Calculated properties

[GGA-PBEsol] Mo1 Pd4 Pt4 W1 in P21/m, No. 11, 2 + 2 superlattice: volume = 14.7 Å³ per atom
[MACE-MPA-0 (machine-learned potential)] Ni1 Pd1 Pt2 Si2 in P3m1, No. 156: volume = 14.5 Å³ per atom
[r²SCAN] Ca1 Ge1 N1 in P4/nmm, No. 129: bulk modulus = 89 GPa
[GGA-PBEsol] LaScPd2Ga2 in P-3m1: energy of formation = -0.86 eV per atom
[GGA-PBEsol] Co3 Fe1 Ga2 in Cmmm, No. 65: volume = 11.5 Å³ per atom
[LDA] Ir3 Ta1 in P63/mmc, No. 194 (remark: doubtful: it includes the strain energy of another functional's geometry): energy of formation = -0.65 eV per atom
[TPSS] Ge2 W1 Zr2 in P4/mbm, No. 127 (remark: doubtful: it includes the strain energy of another functional's geometry): energy of formation = -0.66 eV per atom
[HSE] bcc W: Poisson's ratio (Hill average) = 0.280, longitudinal speed of sound in a polycrystal = 5.389 km/s, transverse speed of sound in a polycrystal = 2.981 km/s, elastic Debye temperature = 393.9 K [observed: Poisson's ratio = 0.28 (polycrystal, 295 K), longitudinal speed of sound = 5.22 km/s (polycrystal, 295 K), transverse speed of sound = 2840 m/s (bcc), Debye temperature = 400 K (bcc)]